Calculated properties

GeSi₃ [#156], -1% axial strain in the [0001] direction
functional: PBEsol
remark: doubtful: the gap is so narrow that the bands may be inverted
average electron effective mass: 0.27 m₀

TaHfC₂ (tantalum hafnium carbide) [#123]
functional: PET-MAD-S 1.6 (machine-learned potential)
ΔH_f: -0.93 eV per atom

MgHgS₂ (magnesium mercury sulfide) [#115], under biaxial strain of -2% in the (001) plane
functional: PBEsol
lowest q = 0 optical phonon frequency ν_opt (minus sign if imaginary): 47.43 cm-1
mean κ_lat (T = 300 K): 2.479 W m⁻¹ K⁻¹
κ_L perpendicular to c at 300 K: 3.029 W m⁻¹ K⁻¹
c-axis κ_lat at 300 K: 1.380 W m⁻¹ K⁻¹
direction-averaged lattice contribution to the thermal conductivity at 300 K with every element isotopically pure: 2.502 W m⁻¹ K⁻¹

SrGaGeH [P3m1], +1.5% biaxial strain in the (0001) plane
functional: mBJ
theoretical lowest direct band-gap energy E_dir: 0.961 eV

ZnO [F-43m]
functional: HSE06@PBE
theoretical lowest direct band-gap energy E_dir: 2.459 eV
observed: band gap = 3.27 eV (zinc blende)

ZrNbCN [P3m1]
functional: PBEsol
K_0: 283 GPa

lithium fluoride (LiF), (111) biaxial strain, ε_∥ = +2%, ε_⊥ = 0
functional: PBEsol
theoretical E_gap: 8.67 eV
observed: unstrained LiF (rock-salt, Fm-3m): band gap = 14.0 eV (approximate)

hexagonal close-packed osmium
functional: LDA
average DOS within approximately ±0.2 eV of the Fermi level: 0.568 states/eV per atom
average electron speed at the Fermi level: 8.089 10⁵ m/s

wurtzite AlN [P63mc], -0.75% biaxial strain in the (0001) plane
functional: AM05
hole effective mass (harmonic mean over directions): 0.645 m₀
total energy per atom referenced to zero strain: 1.661 meV atom⁻¹
mean in-plane stress (negative in compression): -3.456 GPa

rock-salt ZrN [Fm-3m]
functional: r2SCAN
electron-phonon mass enhancement parameter λ: 0.839
electronic mean free path ℓ at 300 K: 4.777 nm
observed: electron–phonon coupling constant = 0.6266 (by McMillan's formula)

bcc metallic lithium, under biaxial strain of -0.75% in the (111) plane
functional: PBEsol
unit-cell parameter a: 3.423 Å
mass per unit volume: 0.575 g cm⁻³
mean distance to the closest neighbouring atom: 2.956 Å
shortest Li–X distance (X in the first shell): 2.956 Å
longest Li bond length in the first coordination shell: 2.988 Å
lattice strain perpendicular to the (111) planes: 0.481 %
observed: unstrained Li (Im-3m): density = 0.534 g/cm³ (at STP); unstrained Li (bcc, Im-3m): a = 3.51 Å (298 K)

HP3-silicon(IV) sulfide
functional: PBEsol
atomic volume: 21.7 Å^3/atom
observed: volume = 21.34 Å³/atom (diffraction)

Pb₄Te₃S [#221]
functional: LDA
remark: doubtful: the cell and its end members may not have kept one structure
formation energy referenced to the Fm-3m phases of PbTe and PbS: 59.97 meV atom⁻¹

TiCoAs (titanium cobalt arsenide) [#216], using the TiCoSb cell parameters
functional: r2SCAN
theoretical E_gap: 1.23 eV

AuCu3-type YIn3 [Pm-3m]
functional: PBEsol
K_0: 63 GPa

CrB-type CaSi [Cmcm]
functional: PBEsol
unit-cell parameter a: 4.474 Å
length of lattice vector b: 10.67 Å
length of lattice vector c: 3.867 Å
mass per unit volume: 2.453 g cm⁻³
mean distance to the closest neighbouring atom: 2.741 Å
observed: a = 4.59, b = 10.795, c = 3.91 Å (diffraction, on the paper's own axes), density = 2.39 g/cm³